DFT results

When Ta2AsP (Imm2) (-3% biaxial strain in the (001) plane) is calculated with PBE, the volume is 16.3 Å³/atom.
When YScAl2O6 (P-3m1) (on the lattice of YLuAl2O6) is calculated with revTPSS, the hole effective mass m_h* harmonically averaged over directions is 1.159 m₀.
We ran PBE on rhombohedral InAlO₃ (R32) ((112̄0)-plane biaxial strain: -0.75%) (remark: doubtful) and found that its hole effective mass m_h* harmonically averaged over directions is 1.808 m₀.
We ran revPBE+D3(BJ) on hexagonal ordered Ge₀.₅Si₀.₅C (P6̄m2) (under 4 GPa pressure) and found that its volume is 13.1 Å³/atom.
We ran rev-vdW-DF2 on Mo4STe7 (Cm) and found that its E_form is -0.33 eV atom⁻¹.
When orthorhombic InAl₂P₂As (Imm2) is calculated with PBE, the hole effective mass m_h* harmonically averaged over directions is 0.264 m₀.
We ran PW91 on tetragonal YbPd₂Pb₂ (I4/mmm) (under 4.5 GPa pressure) (remark: doubtful: the average over energy may be far from the value at the Fermi level itself, and can even change the other way) and found that its density of states within about 0.2 eV of the Fermi energy is 1.055 states/eV per atom.
When rhombohedral NaYSe₂ (R3̄m) is calculated with PBEsol, the computed E_g^dir is 2.708 eV.
We ran PBEsol on trigonal Li₃Cu₃PAs (P3m1) (+2% uniaxial strain parallel to [11̄00]) and found that its density of states within about 0.2 eV of the Fermi energy is 0.060 states/eV per atom, its strain energy is 0.109 meV atom⁻¹ and its σ_uniaxial (tensile > 0) is 0.620 GPa.
We ran SCAN on CaLaSn6 (P4/mmm) (remark: doubtful: it includes the strain energy of another functional's geometry) and found that its E_form is -0.53 eV atom⁻¹.
When GeSiO4 (P21/c) (+0.75% uniaxial strain along [001]) is calculated with r²SCAN, the hole effective mass m_h* harmonically averaged over directions is 1.292 m₀, the strain energy is 0.475 meV atom⁻¹ and the σ_uniaxial (tensile > 0) is 2.664 GPa.
When rhombohedral CdCu₃SnSiO₈ (R3m) ((0001)-plane biaxial strain: -1%) is calculated with HSE06, the computed bandgap is 2.96 eV.
We ran PET-MAD-S 1.6 (machine-learned potential) on trigonal ordered In₀.₅Ga₀.₅As (P3m1) and found that its volume is 25.7 Å³/atom.
We ran WC on rhombohedral Pb₃LaTa₃O₁₂ (R3m) and found that its m_e* is 0.69 m₀.
We ran PBEsol on a sheet of ordered MoSe₀.₅Te₁.₅ (remark: doubtful) and found that its electron affinity is 3.92 eV.
When MoReSn2Te8 (P3m1) is calculated with rev-vdW-DF2, the volume is 28.1 Å³/atom.
We ran Stillinger-Weber (force field) on Hg4SeTe3 (P-43m) and found that its volume is 32.2 Å³/atom.
We ran revTPSS on rhombohedral InBP₂ (R3m) ((0001)-plane biaxial strain: +2.4%) (remark: doubtful: the gap is so narrow that the bands may be crossed or inverted) and found that its computed bandgap is 0.10 eV.
We ran PBEsol on SnSi4C5 (R3m) (+3.6% biaxial strain in the (11-20) plane, other dimensions held) and found that its hole effective mass m_h* harmonically averaged over directions is 0.565 m₀, its strain energy is 43.92 meV atom⁻¹ and its mean in-plane normal stress in the tension-positive convention is 15.99 GPa.
We ran SCAN on tetragonal ThGeSe (I4/mmm) (+2.4% uniaxial strain parallel to [100]) and found that its computed bandgap is 0.00 eV.
We ran PW91 on cubic elemental tin (Sn) (Pm3̄m) (remark: doubtful) and found that its density of states within about 0.2 eV of the Fermi energy is 0.569 states/eV per atom and its Fermi velocity averaged over the Fermi surface is 13.27 10⁵ m/s.
When PbOS (P4/nmm) (on the lattice of MoOS) is calculated with r²SCAN, the density of states within about 0.2 eV of the Fermi energy is 0.487 states/eV per atom.
When cubic LiRh₂As (Fm3̄m) is calculated with PBEsol, the softest optical mode frequency at q = 0 (negative if unstable) is 175.4 1/cm.
When tetragonal AgFeVF₆ (P4₂nm) is calculated with r²SCAN, the maximum local spin moment is 3.730 Bohr magnetons.
When tetragonal W₂TeO₉ (P4/mmm) ((001)-plane biaxial strain: +2%) is calculated with PBEsol, the density of states within about 0.4 eV of the Fermi energy is 0.259 states/eV per atom, the strain energy is 18.94 meV atom⁻¹ and the mean in-plane normal stress in the tension-positive convention is 10.68 GPa.
We ran rev-vdW-DF2 on monoclinic HfSnS₂Se₂ (Pm) (under 4 GPa pressure) and found that its volume is 22.5 Å³/atom.
When rhombohedral ordered ZnS₀.₆Te₀.₄ (R3m) is calculated with PBEsol+D3, the hole effective mass m_h* harmonically averaged over directions is 0.229 m₀.
Measurements on In0.5Al0.5N (alloy, wurtzite, P63mc) find an optical gap of 2.56 eV (film, sputtered on sapphire, degenerate n-type 10^20-10^21 cm-3, Burstein-Moss shifted). We ran PBE0 on trigonal ordered In₀.₅Al₀.₅N (P3m1) (+0.5% uniaxial strain parallel to [0001]) and found that its computed E_g^dir is 2.725 eV.
We ran RPBE on NiCuAl (I4mm) (+2% biaxial strain in the (100) plane, other dimensions held) and found that its computed bandgap is 0.00 eV.
When WSSe (R3m) is measured, the optical gap is 1.77 eV (film, 1 layer, 295 K, micro-photoluminescence peak). We ran PBE on rhombohedral WSSe (R3m) and found that its computed bandgap is 0.82 eV.
Measurements on ZnSO4 (phase not stated) find a formation enthalpy of -982.8 kJ/mol (298 K, anhydrous). When ZnSO4 (F-43m) is calculated with PBE, the E_form is -1.24 eV atom⁻¹.
We ran optB88-vdW on tetragonal zirconium(IV) oxide (ZrO₂) (P4₂/nmc) and found that its m_e* is 0.82 m₀.